First-principles data

PBE predicts that hexagonal WB5 (#187) has a ΔEf of -0.2 eV atom⁻¹. optB86b-vdW gives triclinic P2OSI6 (#1) an atomic volume of 38 Å3/atom. r2SCAN+rVV10 gives tetragonal PdNaCs2Cl6 (#139) a ΔEf of -1.7 eV atom⁻¹. PBE predicts that monoclinic BaB2S4 (#9) has a ΔEf of -1.0 eV atom⁻¹. r2SCAN+rVV10 predicts that monoclinic SnLu2Te4 (#12) has a computed direct band gap of 1.67 eV. r²SCAN predicts that orthorhombic ZnGeN2 (#26) has a ΔEf of -0.3 eV atom⁻¹. r²SCAN gives tetragonal Co4LaBaAs4 (#123) a computed bandgap energy of 0.0 eV. r²SCAN gives spinel Sc2MgSe4 a net spin moment of 0.0 μB/atom. r²SCAN gives orthorhombic GaMn2ThC (#63) a ΔEf of -0.4 eV atom⁻¹. r²SCAN predicts that monoclinic Cs2C3O7 (#4) has a computed bandgap energy of 4.5 eV. r2SCAN0 predicts that tetragonal Al2Ba3O5Br2 (#139) has a net spin moment of 0.0 μB/atom. r²SCAN gives orthorhombic TaRb2F7 (#59) a net spin moment of 0.0 μB/atom. r2SCAN+rVV10 gives Cs2CdZn3Bi4 (Ibam) an atomic volume of 32 Å3/atom. the Hubbard-I limit (on PBEsol, with multiplets scaled to measurement) predicts that trigonal Mo2EuNaO8 (#164) has a ΔCT (occupied bands → 4f states) of 3.6 eV and a valency of the lanthanide ion within Hubbard-I of 3. DD-RSH-CAM predicts that NaLi2AlF6 (P42/n) has a computed bandgap energy of 15.1 eV. In experiments on BiTeI (P-3m1), the band gap is 0.38 eV. G0W0 from r2SCAN gives trigonal BiTeI (#156) (start: r²SCAN) a minimum over k of Ec(k) − Ev(k) in r2SCAN-based G0W0 of 1.91 eV and an offset of the smallest direct gap above the band gap in G0W0 starting from r2SCAN of 0.04 eV.